Computed values

HSE06 gives Cs4Rb4ZnHgBi4 (C2/m) a conduction-band effective mass of 0.24 m_0.
HSE06 predicts that BiAs3Se6 (P2_1/m) (+1.5% (001) biaxial strain, out-of-plane dimension fixed) has a computed Eg (direct) of 1.246 eV.
GW (G0W0@HSE06) predicts that K4CdAs2 (R-3m) has a computed Eg (direct) of 1.854 eV.
HSE06 gives HgAsP (R3m) (remark: doubtful) a computed band gap of 0.39 eV.
Measurements on SnHgCu2Se4 (I-42m) find a volume of 24.25 Å³/atom (diffraction). GAM gives kesterite SnHgCu2Se4 a volume per atom of 27.4 A^3/atom.
r2SCAN predicts that lithium hexafluorogermanate (Li2GeF6) (R3) (remark: doubtful) has a harmonic average of the effective mass of holes over crystal directions of 6.796 m_0.
HSE06 predicts that SnLi3 (Fm-3m) has a formation energy of -0.40 eV per atom.
HSE06 predicts that V6O (P-31m) has an electronic DOS in a window of about ±0.2 eV centered on the Fermi energy of 0.925 states/eV per atom.
rev-vdW-DF2 gives MoCu2Te4 (I-42m) (remark: doubtful: the gap is so narrow that the bands may be inverted) a harmonic average of the effective mass of holes over crystal directions of 0.374 m_0.
PBEsol gives Au2Cs4SbP (Amm2) a bulk modulus of 17 GPa.
When La (Im-3m) is measured, the C44 is 10 GPa (bcc, bcc phase, stabilised by temperature). PBEsol gives bcc lanthanum (remark: doubtful: the cell is unstable against strain in DFT) an elastic stiffness c11 of -16.16 GPa, an elastic stiffness c12 of 51.09 GPa and an elastic stiffness c44 of 5.48 GPa.
EV93 predicts that VNbCu2O6 (R3) (under uniaxial strain of -4.5% in the [0001] direction, other dimensions fixed) (remark: doubtful) has a conduction-band effective mass of 2.98 m_0.
HSE06 predicts that AlFeGe (I4mm) has a lowest zone-centre optic mode frequency (negative when imaginary) of 188.3 cm⁻¹.
evGW0@r2SCAN predicts that Hg3MgS4 (R3m) has a computed Eg (direct) of 0.815 eV.
r2SCAN gives ZnAgCr4S8 (F-43m) an electronic DOS in a window of about ±0.4 eV centered on the Fermi energy of 0.326 states/eV per atom, a spin polarization around the Fermi energy of 70.20 %, a modulus of rigidity (Hill average) of 26.73 GPa, a polycrystalline Young's modulus (Hill) of 73.06 GPa, an elastic stiffness c11 of 119.5 GPa and an elastic stiffness c12 of 77.30 GPa.
PBEsol gives Ta2YLaO8 (P2) a computed band gap of 3.90 eV.
HSE06 gives Pt2Ni2AgRu3 (P1) (remark: doubtful: it includes the strain energy of another functional's geometry) a formation energy of 0.29 eV per atom.
r2SCAN predicts that AgCo (R-3m) has a volume per atom of 14.4 A^3/atom.
r2SCAN+D3(BJ) predicts that PtTiZr2S8 (P2/m) (uniaxial strain ε = +2.4% along [010]) has a volume per atom of 21.1 A^3/atom.
BLYP gives Co2Pt3Mo3 (Pmm2) (shear strain of +3% between the [001] and [100] directions) a total magnetic moment per atom of 0.35 μB per atom.
r2SCAN gives Hg4Cd2S5Se (P3m1) a crystal density of 6.612 g/cm3, a mean NN distance of 2.572 angstrom, a lattice parameter a of 4.219 angstrom, a lattice parameter c of 20.63 angstrom and an average of the 4 shortest interatomic distances from the Hg site of 2.582 angstrom.
r2SCAN gives PdPt2NiGe2 (P3m1) (+1.5% uniaxial strain along [1-100]) a computed band gap of 0.00 eV.
PBEsol predicts that MoWP2Sb2 (Cm) (-2.4% (001) biaxial strain) has a volume per atom of 17.1 A^3/atom.
In the lab, unstrained Ti3Al (P63/mmc) shows a volume of 16.72 Å³/atom (300 K, diffraction). HISS predicts that trititanium aluminide (Ti3Al) (P6_3/mmc) (+1.2% (10-10) biaxial strain) has a volume per atom of 16.5 A^3/atom.